Computed values

compound, symmetry, case, theory, remark, result, experiment
Cd4SSeTe2, Pm, -, optB88-vdW, -, atomic volume 32.2 Å3/atom, -
ScNbC2, R-3m, -1% biaxial strain in the (0001) plane, PBEsol, -, out-of-plane strain ε⊥ for the (0001) orientation 0.617 %, -
LiBi, P4/mmm, +1.6% uniaxial strain along [100], PBEsol, "doubtful: the k-mesh, or the interpolation on it, may be too coarse", lowest zone-centre optic mode frequency (negative when imaginary) 182.0 cm-1, -
cubic GaP, "F-43m, #216", in the unit cell of InP, PBE, -, mean nearest-neighbour (NN) spacing 2.578 Å; average of the 4 shortest interatomic distances from the Ga site 2.578 Å, -
tetragonal NaCsSe, "P4/nmm, #129", -, PBEsol, -, density ρ 3.531 g/cm3; mean nearest-neighbour (NN) spacing 2.982 Å; lattice parameter along the a axis 5.093 Å; length of lattice vector c 8.515 Å; average of the 12 shortest interatomic distances from the Cs site 3.776 Å, "a = 4.99, c = 8.087 Å (diffraction)"
orthorhombic Ge2CO6, "C222, #21", -, PBE, doubtful, harmonic mean of the directional hole effective masses 3.394 m_e, -
monoclinic ZrPtS2Se2, "P2/m, #10", -, GFN1-xTB (tight binding), doubtful: it relaxed to a cell whose proportions differ from the given one's by over 8%; without LO-TO splitting, highest optical phonon frequency at Γ 326 cm-1, -
MnFePdPt, Pmm2, on the lattice of MnFePdNi, PBEsol, -, calculated energy band gap 0.00 eV, -
rhombohedral In2CO, "R3m, #160", -, rSCAN, doubtful: it includes the strain energy of another functional's geometry, heat of formation -0.21 eV per atom, -
α-Hg, "R-3m, #166", -, SevenNet-l3i5 (machine-learned potential), doubtful: the cell is unstable against strain in DFT, C11 6.45 GPa; C12 3.09 GPa; C13 2.11 GPa; C33 7.47 GPa; C44 0.72 GPa, "C11 = 36 GPa (trigonal, single crystal, solid mercury), C12 = 28.9 GPa (rhombohedral, single crystal, 83 K, adiabatic), C13 = 30.3 GPa (trigonal, single crystal, solid mercury), C33 = 50.5 GPa (rhombohedral, single crystal, 83 K, adiabatic), C44 = 12.9 GPa (rhombohedral, single crystal, 83 K)"
orthorhombic GeSb2SeTe3, "Imm2, #44", -, PET-OMAD-S (machine-learned potential), -, atomic volume 30.0 Å3/atom, -
orthorhombic ordered PbS0.5Se0.5, "Pmm2, #25", -, PBE, -, lattice parameter along the a axis 4.320 Å; b 6.118 Å; length of lattice vector c 4.355 Å; density ρ 7.580 g/cm3; mean nearest-neighbour (NN) spacing 2.980 Å, -
PbF2, Fm-3m, -1.2% biaxial strain in the (001) plane, PBE, -, calculated energy band gap 4.29 eV, "unstrained PbF2 (Fm-3m): band gap = 5.84 eV (298 K, reflectance)"
monoclinic Ti3MoSi4, "Pm, #6", +2% uniaxial strain parallel to [010], PBE, -, atomic volume 14.8 Å3/atom, -
LuSi2, P6/mmm, -, r2SCAN, -, atomic volume 18.0 Å3/atom, volume = 16.44 Å³/atom (diffraction)
rhombohedral ZrRuN2, "R-3m, #166", -, PBEsol, -, calculated direct band gap 0.715 eV, -